1. V6PtAl [Pm-3]: HSE06 hybrid DFT calculated energy band gap 0.00 eV
2. HfV5 [P-3m1]: DFT (PBEsol) calculated energy band gap 0.00 eV
3. La2FeAlO6 [I4/m]: DFT (PBEsol) (remark: not the ground state; doubtful: two programs disagree under PBEsol) calculated energy band gap 0.33 eV
4. Hf6TeSe3 [Amm2], with the lattice vectors of Ti6TeSe3: HSE06 hybrid DFT calculated energy band gap 0.00 eV
5. Zn5S2Te3 [Imm2]: MS1 calculated energy band gap 1.09 eV
6. CuAl [P2/m]: DFT (PBEsol) calculated energy band gap 0.00 eV [expt.: CuAl (body-centered orthorhombic): band gap 0 eV (metallic, no gap)]
7. Rb2K2Sr3CaBi4 [Fmm2]: r2SCAN meta-GGA calculated energy band gap 1.16 eV
8. Y3GaAlN5 [I4mm]: r2SCAN meta-GGA calculated energy band gap 0.49 eV
9. Ge3SSeTe [Cm]: DFT (PBEsol) calculated energy band gap 0.39 eV
10. TaNbWMo [I4/mmm]: WC calculated energy band gap 0.00 eV
11. CaSnF6 [P312], at 4 GPa: r2SCAN meta-GGA calculated energy band gap 6.65 eV
12. AgAuAl2S4 [I-4]: TM calculated energy band gap 1.55 eV
13. PdNiSi [P4/nmm], on the lattice of PdNiGe: HSE06 hybrid DFT calculated energy band gap 0.00 eV
14. Li2InI3 [P-4m2], at 4 GPa: BEEF-vdW calculated energy band gap 2.23 eV
15. K4Cu4SeS3 [Imm2]: HSE06 hybrid DFT calculated energy band gap 1.45 eV
16. SrThCl6 [R-3], +2.25% shear strain between [11-20] and [0001]: RS-DDH (remark: doubtful: the k-points may have missed a band edge, or a crossing of bands) calculated energy band gap 8.22 eV
17. MgO2 [Pa-3], biaxially strained by -2% in the (001) plane: HSE06 hybrid DFT calculated energy band gap 6.23 eV [expt.: MgO2 (Pa-3): optical gap 4.41 eV (nanostructure, UV-Vis absorption)]
18. NbFeSb [F-43m]: GW (G0W0 from HSE06) calculated energy band gap 0.40 eV [expt.: band gap 0.41 eV (room-temperature FTIR reflectance)]
19. AlZn [Cm]: HSE06 hybrid DFT calculated energy band gap 0.00 eV
20. SnPbGe3Si3 [Pm], biaxially strained by +0.8% in the (001) plane: HSE06 hybrid DFT calculated energy band gap 0.16 eV
21. In5GaSb5As [P3m1]: revM06 calculated energy band gap 1.36 eV
22. CaY2Pt3 [P4/mmm]: WC calculated energy band gap 0.00 eV
23. NS2O [P-1], at 6 GPa: rMS-RPBEl calculated energy band gap 1.54 eV
24. MgPd5 [Cmmm], at 4.5 GPa: HISS calculated energy band gap 0.00 eV
25. Ta2Ti4C3N3 [P3m1]: HSE06 hybrid DFT calculated energy band gap 0.00 eV
26. Sc3Ru2In3 [P-62m]: r²SCAN+D3(BJ)+SOC calculated energy band gap 0.00 eV
27. LaCuAl [P-62m]: DFT-LDA calculated energy band gap 0.00 eV
28. Mg2CdZnTe4 [Pmm2], [010]–[100] shear strain: +2.25%: WC calculated energy band gap 1.35 eV
29. Sr2Bi2O2S3 [C2/m]: DD-r²SCANH+SOC calculated energy band gap 1.92 eV
30. KBiO2 [C2/c]: HSE06 hybrid DFT calculated energy band gap 2.66 eV
31. Ti2AsS2 [C2/m]: HSE06+D3(BJ) calculated energy band gap 0.00 eV
32. TiW2Nb3C3 [R3]: HSE12 calculated energy band gap 0.00 eV